{"formula": "calcium hexaboride (CaB₆)", "sg": "Pm3̄m, #221", "case": "fixed BaB₆ cell", "xc": "HSE06", "remark": "doubtful", "calculated energy band gap [eV]": 0.70, "observed": "unstrained CaB6 (cubic hexaboride, Pm-3m): band gap = 1.15 eV (single crystal, ARPES combined with RIXS and x-ray absorption)"}
{"formula": "Pb₂RuLiO₆", "sg": "R3, #146", "xc": "LDA", "average DOS within approximately ±0.2 eV of the Fermi level [states/eV per atom]": 0.489, "largest local spin magnetic moment μ_spin [Bohr magnetons]": 0.003}